Computed values

* Y2BiO2 (I4/mmm), neutral Y interstitial, 25-atom cell: DFT-r2SCAN mean density of states in a window of roughly ±0.4 eV centred on E_F 0.165 states/eV per atom
* tetragonal Ba2YCu3O8 (P4/mmm), neutral V_Cu (6-fold site), 28-atom cell: DFT-PBE mean density of states in a window of roughly ±0.4 eV centred on E_F 0.703 states/eV per atom
* YNi5 (P6/mmm): DFT-PBEsol ΔE_f -0.3 eV/atom; vs lab value: formation enthalpy = -204.6 kJ/mol (298 K, experimental value quoted from Pasturel et al.)
* monoclinic NbAs2 (C2/m), neutral V_Nb, 36-atom cell, Nb-rich: PET-OMAD-S+D3(BJ) (machine-learned potential) E_form 3.9 eV